First-principles data

Task: estimate the HSE06 result for GeS (P3m1, No. 156) (+1% biaxial strain in the (0001) plane).
Answer: computed smallest direct gap 2.215 eV
Experimentally, unstrained GeS (Pnma) has a smallest direct gap of 1.59 eV (single crystal, 295 K, photoreflectance).